Ir2Al9 in P21/c was studied in RPBE//rev-vdW-DF2, where its formation energy equals -0.51 eV per atom.

Within rev-vdW-DF2, τ-Ni23B6 (remark: not checked against measurements) is found to have a formation energy of -0.19 eV per atom.

Within rev-vdW-DF2, MnP-type CoP (remark: not checked against measurements) is found to have a formation energy (from solid Co and black phosphorus) of -0.61 eV per atom.

Within rev-vdW-DF2, V3B2 in No. 127 (remark: not checked against measurements) is found to have a formation energy of -0.74 eV per atom. As measured, V3B2 (P4/mbm) has a formation enthalpy of -303.76 kJ/mol (298 K).

TiBr2 in No. 164 was studied in optB88-vdW//rev-vdW-DF2 (remark: not checked against measurements; has imaginary modes; open d shells are described poorly without a U), where its formation energy (from solid Ti and Br₂ gas) equals -1.35 eV per atom.

HfF4 in C2/c was studied in RPBE//rev-vdW-DF2 (remark: not checked against measurements; has imaginary modes), where its formation energy equals -3.56 eV per atom. In the lab, it shows a formation enthalpy of -461.4 kcal/mol (monoclinic, 298 K).

antifluorite Ir2P was studied in RPBE//rev-vdW-DF2 (remark: not checked against measurements), where its formation energy (from solid Ir and black phosphorus) equals -0.40 eV per atom.

Within optB88-vdW//rev-vdW-DF2, TaI4 in No. 2 (remark: not checked against measurements) is found to have a formation energy (from solid Ta and I₂ gas) of -0.82 eV per atom.

Within RPBE//rev-vdW-DF2, rock-salt HfC in Fm-3m (remark: not checked against measurements) is found to have a formation energy of -0.89 eV per atom. As measured, it has a formation enthalpy of -219 kJ/mol (NaCl type).

Within rev-vdW-DF2, Pd5Al in No. 62 (remark: counts from a falsely ferromagnetic state of an element) is found to have a formation energy of -0.46 eV per atom.

Within r²SCAN+rVV10//rev-vdW-DF2, RhBr3 in No. 12 (remark: not checked against measurements; has imaginary modes) is found to have a formation energy (from solid Rh and Br₂ gas) of -0.80 eV per atom.

Within r²SCAN+rVV10//rev-vdW-DF2, cubic SiP2 (remark: not checked against measurements) is found to have a formation energy (from solid Si and black phosphorus) of -0.17 eV per atom.

Within rev-vdW-DF2, IrAl3 in P63/mmc is found to have a formation energy of -0.65 eV per atom.

TiBr4 in No. 205 was studied in rev-vdW-DF2 (remark: not checked against measurements), where its formation energy (from solid Ti and Br₂ gas) equals -1.45 eV per atom.

Zr2Al3 in Fdd2 was studied in optB88-vdW//rev-vdW-DF2, where its formation energy equals -0.53 eV per atom. When Zr2Al3 (Fdd2) is measured, the formation enthalpy is -298 kJ/mol (orthorhombic Al3Zr2 type (oF40), 298 K, solution calorimetry in liquid Al).

Within PBEsol on rescaled r²SCAN geometries, TiAl in P4/mmm (remark: run without spin, though r2SCAN would give the crystal moments) is found to have a formation energy of -0.41 eV per atom. Measurements on TiAl (L10 (γ), P4/mmm) find a formation enthalpy of -75.3 kJ/mol, or -0.39 eV/atom (298 K).

Zr2Si in I4/mcm was studied in optB88-vdW//rev-vdW-DF2, where its formation energy equals -0.73 eV per atom. Measurements on it find a formation enthalpy of -50 kcal/mol (CuAl2 type, 298 K).

CrB-type ZrSi was studied in RPBE//rev-vdW-DF2, where its formation energy equals -0.92 eV per atom. In experiments on ZrSi (FeB type, Pnma), the formation enthalpy is -37 kcal/mol (298 K).

Ru2Si in Pnma was studied in optB88-vdW//rev-vdW-DF2, where its formation energy equals -0.30 eV per atom.

Within RPBE//rev-vdW-DF2, NiF3 in R-3 (remark: not checked against measurements; open d shells are described poorly without a U) is found to have a formation energy of -1.47 eV per atom.

Within RPBE//rev-vdW-DF2, TaCl5 in C2/m (remark: not checked against measurements; has imaginary modes) is found to have a formation energy of -1.29 eV per atom. Measurements on TaCl5 (C2/m) find a formation enthalpy of -859 kJ/mol (monoclinic, 298 K).

MoO2Cl2 in No. 9 was studied in RPBE//rev-vdW-DF2 (remark: not checked against measurements; has imaginary modes), where its formation energy (from solid Mo and O₂ gas and Cl₂ gas) equals -1.39 eV per atom.

Within DFT-r2SCAN, TaB2 in No. 191 is found to have a formation energy of -0.67 eV per atom. Measurements on TaB2 (P6/mmm) find a formation enthalpy of -50 kcal/mol (298 K).

Within optB88-vdW//rev-vdW-DF2, Hf2P in No. 58 (remark: not checked against measurements) is found to have a formation energy (from solid Hf and black phosphorus) of -0.99 eV per atom.

Within r²SCAN+rVV10//rev-vdW-DF2, D022 NbAl3 in No. 139 is found to have a formation energy of -0.48 eV per atom.

3C-SiC in F-43m was studied in optB88-vdW//rev-vdW-DF2 (remark: not checked against measurements), where its formation energy equals -0.25 eV per atom. In the lab, it shows a formation enthalpy of -73.1 kJ/mol (give or take 0.033, at 298 K).

Within RPBE//rev-vdW-DF2, TiCl4 in No. 14 (remark: not checked against measurements; has imaginary modes) is found to have a formation energy of -1.59 eV per atom.

RuZn3 in No. 139 was studied in rev-vdW-DF2 (remark: not checked against measurements), where its formation energy equals -0.13 eV per atom.

Within r²SCAN+rVV10//rev-vdW-DF2, ScZn12 in I4/mmm (remark: not checked against measurements; counts from a magnetic state of an element, which rev-vdW-DF2 finds nonmagnetic) is found to have a formation energy of -0.17 eV per atom.

Nb2Al in P42/mnm was studied in RPBE//rev-vdW-DF2, where its formation energy equals -0.30 eV per atom.

cubic TiC was studied in RPBE//rev-vdW-DF2 (remark: not checked against measurements), where its formation energy equals -0.80 eV per atom. When TiC (Fm-3m) is measured, the formation enthalpy is -184.1 kJ/mol (298.15 K, oxygen bomb calorimetry).

Within RPBE//rev-vdW-DF2, C36 NbZn2 in P63/mmc (remark: not checked against measurements) is found to have a formation energy of -0.14 eV per atom.